SCAN predicts that GaAl2N3 [P-3m1] has a computed smallest direct gap of 4.686 eV. Experimentally, GaAl2N3 (alloy, P63mc) has a band gap of 4.87 eV (film, optical transmittance and reflectance). optB86b-vdW predicts that strontium tantalum sulfide (SrTa2S6) [No. 162] has a volume of 24.4 Å³/atom. PBEsol+D3(BJ) gives ordered Mg0.75Cd0.25S [No. 166] a volume of 17.6 Å³/atom. MACE-MPA-0 (machine-learned potential) gives magnesium mercury zinc sulfide (Mg2Hg2ZnS5) [No. 160] (-1.5% biaxial strain parallel to (11-20)) an energy relative to the unstrained cell of 2.980 meV/atom and a mean in-plane stress, positive in tension of -1.311 GPa.